First-principles data

Tl2ZnF4 (I4/mmm), (100) surface, 8.2 Å film | HSE06 | electron affinity (EA): 2.04 eV
monoclinic Cd3S2Se(010) surface (Cc, monoclinic), 10.9 Å thin film | HSE06 | electron affinity (EA): 4.15 eV
trigonal SrAl2Ge2O8(10-11) surface (P-3, trigonal), 11.9 Å thin film | LDA | electron affinity (EA): 4.14 eV
Sr2PbSnO6 (P21/c), (010) surface, 8.8 Å film | HISS | electron affinity (EA): 4.65 eV
Sr2CaI6, neutral Sr vacancy in a sheet, 45-atom cell | HISS | electron affinity (EA): 6.31 eV
CdBr2 (P63mc), sheet, 1 layer | LDA | electron affinity (EA): 4.11 eV
triclinic Pb7S2Se2Te3(110) surface (P-1, triclinic), 8.5 Å thin film | AM05 | electron affinity (EA): 3.67 eV
hexagonal Ca2Cu2PAs(11-20) surface (P-6m2, hexagonal), 4.1 Å thin film | BEEF-vdW | electron affinity (EA): 3.40 eV
orthorhombic CdHgS2(100) surface (Pna2_1, orthorhombic), 7.2 Å thin film | PBEsol | electron affinity (EA): 4.62 eV
rhombohedral Zn4S3Te(11-20) surface (R3m, rhombohedral), 7.8 Å thin film | r2SCAN+D3(BJ)-ATM | electron affinity (EA): 3.32 eV
In5N2AsSb2 (Cm), (010) surface, 8.0 Å film | HSE06 | electron affinity (EA): 4.20 eV
trigonal LaIrSbO6(11-20) surface (P312, trigonal), 5.3 Å thin film | HSEsol (remark: doubtful: this k-mesh is coarse for a metal) | electron affinity (EA): 4.68 eV
NaLi2Sb (Fm-3m), (110) surface, 12.0 Å film | HSE06 | electron affinity (EA): 2.80 eV
tetragonal SnS(100) surface (I4/m, tetragonal), 5.5 Å thin film | MS0 | electron affinity (EA): 3.63 eV; vs measured: SnS (orthorhombic (GeS-type, Pnma)): electron affinity = 3.78 eV ((100) face, photoemission plus optical absorption)
triclinic As2OS2 (P1, triclinic), 2D sheet, 2L | PBEsol+D3(BJ) | electron affinity (EA): 4.02 eV
monoclinic Zn3SeTe2(010) surface (Cc, monoclinic), 6.3 Å thin film | HSE06 | electron affinity (EA): 3.30 eV
Ag2CdP2S6 (C2/c), sheet, 1 layer | HSE06+D3 | electron affinity (EA): 3.54 eV
CaBiS2Br (C2/m), (110) surface, 7.7 Å film | rSCAN | electron affinity (EA): 3.88 eV
Rb2NaMnH6 (P-3m1), (11-20) surface, 5.9 Å film | HSE06 | electron affinity (EA): 1.34 eV
Li5CuO4, (100) slab, ~10 Å thick, indexed on the ordered crystal's axes, outermost Li replaced by Na | r2SCAN | electron affinity (EA): 1.08 eV
SnI2O6F2, substitutional chlorine on the oxygen site (Cl_O) (site 1 of 3) in a sheet, on 1 of 18 sublattice sites | HSE06 (remark: doubtful) | electron affinity (EA): 5.07 eV
orthorhombic Pb3O4(100) surface (Pbam, orthorhombic), 10.2 Å thin film | PBEsol | electron affinity (EA): 4.82 eV
trigonal In2Ga2P3As(11-20) surface (P3m1, trigonal), 8.0 Å thin film | HISS | electron affinity (EA): 3.50 eV
monoclinic Tl4ZrTe4(110) surface (C2/m, monoclinic), 8.1 Å thin film | r2SCAN | electron affinity (EA): 3.59 eV
trigonal TiP2O6F2 (P-3m1, trigonal), 2D sheet, 1L | r2SCAN | electron affinity (EA): 5.27 eV
SnZnO2 (P-1), (001) surface, 4.4 Å film | LDA | electron affinity (EA): 3.48 eV
orthorhombic CoPSe(100) surface (Pca2_1, orthorhombic), 11.0 Å thin film | HSE06 | electron affinity (EA): 4.55 eV
trigonal Rb2NaRhCl6(10-10) surface (P-3m1, trigonal), 12.0 Å thin film | MS2 | electron affinity (EA): 2.97 eV
tetragonal KAgC2(110) surface (P4/mmm, tetragonal), 9.0 Å thin film | PBEsol | electron affinity (EA): 2.84 eV
LiZnCl3, neutral vacancy on the chlorine sublattice (V_Cl) (2-fold site) in a sheet, 40-atom simulation cell | r2SCAN+rVV10 (remark: doubtful) | electron affinity (EA): 4.93 eV
orthorhombic Cd3Se2Te(010) surface (Fdd2, orthorhombic), 13.2 Å thin film | r2SCAN | electron affinity (EA): 4.25 eV
Sr2BiI, (11-20) slab, ~10 Å thick, indexed on the ordered crystal's axes, outermost Bi replaced by As | r2SCAN | electron affinity (EA): 2.07 eV